{"formula": "CoIrGeSi", "sg": "P2_1", "case": "+1.5% [100] uniaxial strain", "xc": "GGA-PBE", "remark": "doubtful", "density of states within about 0.2 eV of the Fermi energy [states/eV per atom]": 0.268}
{"formula": "vanadyl molybdate", "sg": "Amm2", "experimental value": "VMoO5 (P4/n): ordered moment = 0.41 μB (for V, 2 K, neutron powder diffraction)", "xc": "LAK", "density of states within about 0.2 eV of the Fermi energy [states/eV per atom]": 0.200, "degree of spin polarisation around EF [%]": 72.90, "highest spin magnetic moment among all atomic sites [μ_B]": 0.755}